Calculations on Se-site Sb in HgZnSSe [#156] (1 in 9) with PBEsol yield an a of 4.070 angstrom, a lattice constant c of 6.732 angstrom, a ⟨d⟩ from the doped site to its 4 NNs of 2.596 angstrom and a volume change per atom of 1.025 %.
Calculations on ordered HfS₀.₅Se₁.₅ [#156] (under -2% of biaxial strain in the (0001) plane) with PBE+D3(BJ) yield an a of 3.612 angstrom and a lattice constant c of 12.10 angstrom.
With PBEsol, we obtain for Si-site As (site 4 of 5) in GeSi₅ [#12] (10% As) an a of 14.35 angstrom, a unit cell dimension b of 3.903 angstrom, a lattice constant c of 9.212 angstrom, a ⟨d⟩ from the doped site to its 4 NNs of 2.435 angstrom and a volume change per atom of 1.030 %.
With PBE, we obtain for Ba₂ZrTiO₆ [#123] an a of 5.814 angstrom, a lattice constant c of 4.150 angstrom, a crystallographic density Dx of 6.033 g/cc, an avg. NN distance rNN of 2.199 angstrom and a mean separation ⟨d⟩ between barium and its 12 closest neighbors of 2.917 angstrom.
Calculations on P substituting for Se (site 2 of 5) in Mo4Se5S3 [Cm] (20% P) with r2SCAN+D3(BJ) yield an a of 25.74 angstrom, a unit cell dimension b of 3.257 angstrom, a lattice constant c of 5.632 angstrom, a ⟨d⟩ from the doped site to its 3 NNs of 2.388 angstrom and a volume change per atom of -2.344 %.
With PBEsol, we obtain for Br-site Se in a sheet of MoAsBr (1 in 12) an a of 3.255 angstrom, a vertical height h between the lowest and highest atoms of 3.528 angstrom, a ⟨d⟩ from the doped site to its 3 NNs of 2.488 angstrom and a relative change in area per atom of 0.844 %.
Calculations on W₂CrMoO₁₂ [#8] with rVV10 yield an a of 7.749 angstrom, a unit cell dimension b of 7.346 angstrom, a lattice constant c of 7.452 angstrom, a crystallographic density Dx of 5.805 g/cc, an avg. NN distance rNN of 1.750 angstrom and a lattice parameter β (conventional cell) of 107.4 deg.
Calculations on akimotoite (MgSiO₃) with PBEsol yield an a of 4.748 angstrom and a lattice constant c of 13.58 angstrom. In the lab, MgSiO3 (R-3) shows a = 4.744, c = 13.566 Å (akimotoite, 298 K).
Calculations on W₂Mo [#67] with LDA yield an a of 3.135 angstrom, a unit cell dimension b of 4.442 angstrom, a lattice constant c of 13.26 angstrom, a crystallographic density Dx of 16.68 g/cc, an avg. NN distance rNN of 2.705 angstrom and a shortest interatomic distance of 2.692 angstrom.
Calculations on YNi2Ge2 [I4/mmm] with PBE yield an a of 4.067 angstrom, a lattice constant c of 9.834 angstrom, a crystallographic density Dx of 7.179 g/cc, an avg. NN distance rNN of 2.515 angstrom and a shortest interatomic distance of 2.358 angstrom. Experimentally, it has a = 4.043, c = 9.763 Å (CeAl2Ga2 type).
Calculations on ZrTiSi2 [P21/m] with PBEsol yield an a of 5.138 angstrom, a unit cell dimension b of 3.698 angstrom, a lattice constant c of 6.735 angstrom, a crystallographic density Dx of 5.069 g/cc, an avg. NN distance rNN of 2.530 angstrom and a lattice parameter β (conventional cell) of 91.21 deg.
Calculations on S-site I in CdZnSSe [#156] (1 in 9) with r2SCAN yield an a of 4.113 angstrom, a lattice constant c of 6.811 angstrom, a ⟨d⟩ from the doped site to its 4 NNs of 2.948 angstrom and a volume change per atom of 4.030 %.
With PBE, we obtain for Ti-site vanadium (site 1 of 2) in WTi₃O₈ [#65] (1 in 6) an a of 6.599 angstrom, a unit cell dimension b of 6.702 angstrom, a lattice constant c of 5.898 angstrom, a ⟨d⟩ from the doped site to its 6 NNs of 2.001 angstrom and a volume change per atom of -0.449 %.
Calculations on Cu-site Ni in Cu₂TlTe₂ [#139] (25% Ni) with PBEsol yield an a of 3.853 angstrom, a lattice constant c of 15.46 angstrom, a ⟨d⟩ from the doped site to its 8 NNs of 2.627 angstrom and a volume change per atom of -2.345 %.
With PBEsol, we obtain for orthorhombic BaGeO₃ an a of 4.574 angstrom, a unit cell dimension b of 5.708 angstrom, a lattice constant c of 12.86 angstrom, a crystallographic density Dx of 5.102 g/cc, an avg. NN distance rNN of 1.924 angstrom and a mean separation ⟨d⟩ between germanium and its 4 closest neighbors of 1.773 angstrom. In the lab, BaGeO3 (hexagonal) shows a density of 4.73 g/cm³.
With PBEsol, we obtain for PtNiAl₂ [#4] an a of 4.727 angstrom, a unit cell dimension b of 4.761 angstrom, a lattice constant c of 4.731 angstrom, a crystallographic density Dx of 9.599 g/cc, an avg. NN distance rNN of 2.457 angstrom and a lattice parameter β (conventional cell) of 90.44 deg.
With PBE+D3(BJ), we obtain for NbSTe [#187] an a of 3.395 angstrom and a lattice constant c of 12.91 angstrom.
With PBE+D3(BJ), we obtain for Sn-site Bi in SnO [#31] (12.5% Bi) an a of 3.324 angstrom, a unit cell dimension b of 5.672 angstrom, a lattice constant c of 3.843 angstrom, a ⟨d⟩ from the doped site to its 3 NNs of 2.217 angstrom and a volume change per atom of -2.453 %.
With PBE, we obtain for Ga3Al3As3Bi2Sb [Cm] an a of 7.391 angstrom, a unit cell dimension b of 12.81 angstrom, a lattice constant c of 7.440 angstrom, a crystallographic density Dx of 5.270 g/cc, an avg. NN distance rNN of 2.564 angstrom and a lattice parameter β (conventional cell) of 109.3 deg.
Calculations on Sb-site Sn (site 2 of 3) in GeBiSb₃Se₇ [#156] (1 in 12) with r2SCAN+rVV10 yield an a of 4.035 angstrom, a lattice constant c of 22.54 angstrom, a ⟨d⟩ from the doped site to its 6 NNs of 2.897 angstrom and a volume change per atom of -0.528 %.
With PBEsol, we obtain for As-site Sn (next to 1 As, 2 Ni and 1 Pt) in NiPtAs₄ [#14] (1 in 16) an a of 5.868 angstrom, a unit cell dimension b of 5.889 angstrom, a lattice constant c of 5.896 angstrom, a ⟨d⟩ from the doped site to its 4 NNs of 2.564 angstrom and a volume change per atom of 1.630 %.
Calculations on Hf-site La in Na₂ZnHfO₄ [#12] (25% La) with PBEsol yield an a of 11.00 angstrom, a unit cell dimension b of 3.203 angstrom, a lattice constant c of 5.507 angstrom, a ⟨d⟩ from the doped site to its 6 NNs of 2.347 angstrom and a volume change per atom of 4.096 %.
Calculations on Ge-site Ga (next to 2 Ge and 2 Si) in CGe₄Si₇ [#8] (25% Ga) with r2SCAN yield an a of 14.14 angstrom, a unit cell dimension b of 3.687 angstrom, a lattice constant c of 9.119 angstrom, a ⟨d⟩ from the doped site to its 4 NNs of 2.387 angstrom and a volume change per atom of -0.372 %.
Calculations on Li₃AgPd₂H₄ [#38] with r2SCAN (remark: doubtful) yield an a of 4.406 angstrom.
With PBEsol, we obtain for CsMnCl₃ [#160] an a of 7.182 angstrom and a lattice constant c of 26.73 angstrom. In the lab, CsMnCl3 (R3m) shows a = 7.29, c = 27.48 Å (diffraction).
Calculations on Ge2SbGaTe5 [P3m1] with rVV10 yield an a of 4.272 angstrom and a lattice constant c of 17.06 angstrom.
With r2SCAN, we obtain for In substituting for Zn (site 1 of 2) in MgCd3Zn2O6 [P3m1] (1 in 6) an a of 3.419 angstrom, a lattice constant c of 16.96 angstrom, a ⟨d⟩ from the doped site to its 4 NNs of 2.105 angstrom and a volume change per atom of 1.750 %.
Calculations on Zr₃Cu₄Si₂ [#157] with PBEsol yield an a of 6.287 angstrom and a lattice constant c of 3.955 angstrom.
Calculations on FeNiB [#46] with PBEsol yield an a of 4.186 angstrom, a unit cell dimension b of 4.987 angstrom, a lattice constant c of 4.958 angstrom, a crystallographic density Dx of 8.043 g/cc, an avg. NN distance rNN of 2.112 angstrom and a shortest interatomic distance of 2.093 angstrom.
Calculations on Ni2PAsS2 [P21] with PBE yield an a of 5.629 angstrom, a unit cell dimension b of 5.632 angstrom, a lattice constant c of 5.636 angstrom, a crystallographic density Dx of 5.342 g/cc, an avg. NN distance rNN of 2.263 angstrom and a lattice parameter β (conventional cell) of 90.20 deg.
Calculations on Se-site Cl in 2H-ZnSe (1 in 18) with PBEsol yield an a of 3.994 angstrom, a lattice constant c of 6.509 angstrom, a ⟨d⟩ from the doped site to its 4 NNs of 2.551 angstrom and a volume change per atom of 0.783 %.
With PBE+D3(BJ), we obtain for S-site Cl in 1T-PtSSe (1 in 9) an a of 3.679 angstrom, a lattice constant c of 4.797 angstrom, a ⟨d⟩ from the doped site to its 3 NNs of 2.587 angstrom and a volume change per atom of 1.833 %.